DFT results

Compound	Space group	System	experiment	Functional	Remark	Result
MgZn3Ge4O12	C2	-	-	DFT-PBEsol	-	mean electron effective mass 0.29 m_e
potassium diiodoaurate	P63/mmc	-	-	DFT-PBEsol	without LO-TO splitting	highest zone-center phonon frequency 212 cm-1
MgCdTe2	P-4m2	at 0.5 GPa	-	PET-MAD-S 1.6 (machine-learned potential)	-	mean lattice thermal conductivity at 300 K 6.005 W/(m K); lattice thermal conductivity across the c axis at 300 K 6.138 W/(m K); lattice thermal conductivity along the c axis at 300 K 5.740 W/(m K); mean lattice thermal conductivity at 300 K with a single isotope of each element 6.144 W/(m K)
LaBN2	R-3m	-	-	DFT-r2SCAN	-	formation energy -1.53 eV/atom
Al5NP4	I-4	-	-	DFT-r2SCAN	-	lattice constant a 8.273 Å; lattice constant c 5.245 Å; density 2.524 g/cm³; mean distance to the nearest neighbour 2.146 Å
Na2LiWO3F3	R3	-	-	r2SCAN+D3(BJ)	-	volume 12.1 Å³/atom
Mg2ZrTaN4	P2/m	-	-	DFT-r2SCAN	-	density of states within about 0.2 eV of the Fermi level 0.199 states/eV per atom
Co2GaGe	Fm-3m	(001)-plane biaxial strain: +1.5%	-	DFT-HSE06	-	lowest optical phonon at the zone centre (negative if imaginary) 188.3 cm⁻¹
Mg6IrRh2Cu3	C2/m	-	-	rMS-RPBEl	-	volume 15.2 Å³/atom
Zr3GeO8	P-43m	-	-	rigid-ion Morse (force field)	-	shear modulus (Hill average) 89.03 GPa; Young's modulus (Hill average) 239.4 GPa; elastic constant C11 503.5 GPa; elastic constant C12 132.9 GPa; elastic constant C44 51.86 GPa; Poisson's ratio (Hill average) 0.344
Hf2MoPt	P4/mmm	-	-	HISS	-	density of states within about 0.4 eV of the Fermi level 0.482 states/eV per atom
ordered SbSe1.5S0.5	Cm	-	-	r2SCAN+D3(BJ)	-	mean electron effective mass 0.27 m_e
Rb3Na3As2	R-3m	-	-	r2SCAN+SOC	-	formation energy -0.43 eV/atom
KLiZrF6	P312	-	-	DFT-HSE06	-	calculated band gap 9.44 eV
TiTaAgC	R3m	-	-	DFT-PBEsol	without LO-TO splitting	highest zone-center phonon frequency 687 cm-1
BiSc3S2Te4	R3m	-	-	rVV10	-	hole mass (harmonic mean over directions) 0.271 m_e
Ti3Ni2Ag3	P-62m	-	-	MACE-MPA-0 (machine-learned potential)	-	lowest optical phonon at the zone centre (negative if imaginary) 72.33 cm⁻¹
HfFe4Au	F-43m	-	-	SCAN+rVV10	-	net magnetic moment 1.54 μB/atom
PtAu	R-3m	-	-	MACE-MPA-0 (machine-learned potential)	-	volume 16.7 Å³/atom
MgPd5	Cmmm	+2.4% biaxial strain in the (001) plane	-	r2SCAN+SOC	-	volume 15.2 Å³/atom
rhombohedral potassium niobate	-	-	KNbO3 (P4mm): volume = 12.98 Å³/atom (diffraction)	DFT-PBEsol	-	volume 12.8 Å³/atom
Rh2ZnB2	I4/mmm	-	-	DFT-r2SCAN	-	phonon-limited resistivity at 300 K 11.6 μΩ cm
CsRbPdCl4	Pmmm	-	-	WC	-	formation energy -1.45 eV/atom
Mg2TaN3	C2/m	-	-	DFT-PBEsol	-	longitudinal speed of sound in a polycrystal 7.270 km/s; transverse speed of sound in a polycrystal 4.431 km/s; elastic Debye temperature 668.9 K